orthorhombic F3 Tl1 (space group Pnma, orthorhombic) was studied in PET-MAD-S 1.6 (machine-learned potential), where its V/N equals 12.5 A^3/atom. Measurements on it find a volume of 12.25 Å³/atom (diffraction). Within GGA-PBEsol, a neutral Ti monovacancy (site 1 of 2) in hexagonal As1 C2 Si1 Ti4 (space group P-6m2, hexagonal) (32 atoms per supercell) is found to have an electronic DOS in a window of about ±0.4 eV centered on the Fermi energy of 0.435 states/eV per atom. The (100) surface of GaAl4As2Sb3 (space group I-4m2) (6.3 Å film) was studied in HSE, where its calculated Eg^dir equals 0.918 eV. Within HISS, Pb substituting for Ge (4-fold site) in monoclinic Ca2 Ge2 Pt1 (space group C2/m, monoclinic) (substitution level 1/12) is found to have an electronic DOS in a window of about ±0.4 eV centered on the Fermi energy of 0.306 states/eV per atom. The (10-11) surface plane of rhombohedral Cr6 Ti7 (space group R-3m, rhombohedral) (8.2 Å slab) was studied in LDA, where its WF equals 3.67 eV. Ag substituting for Pd in monoclinic Mg1 Pd2 Pt5 (space group C2/m, monoclinic) (substitution level 1/8) was studied in r²SCAN, where its lattice parameter a equals 5.541 Å, its length of lattice vector b equals 5.541 Å, its c equals 8.374 Å, its mean distance between the dopant and its 12 nearest neighbours equals 2.808 Å and its ΔV_atom/V_atom equals 0.441 %. Within r²SCAN, NbTi5Si6 (space group Immm) is found to have a lattice parameter a of 3.593 Å, a length of lattice vector b of 4.280 Å and a c of 22.83 Å. Within r²SCAN, monoclinic Au3 Ga4 Mg2 Sr2 Zn1 (space group Cm, monoclinic) is found to have a mass density of 7.566 g/cc, an average distance from each atom to its closest neighbor of 2.751 Å, a lattice parameter a of 16.77 Å, a length of lattice vector b of 4.435 Å, a c of 7.692 Å and a β (conventional cell) of 117.2 °.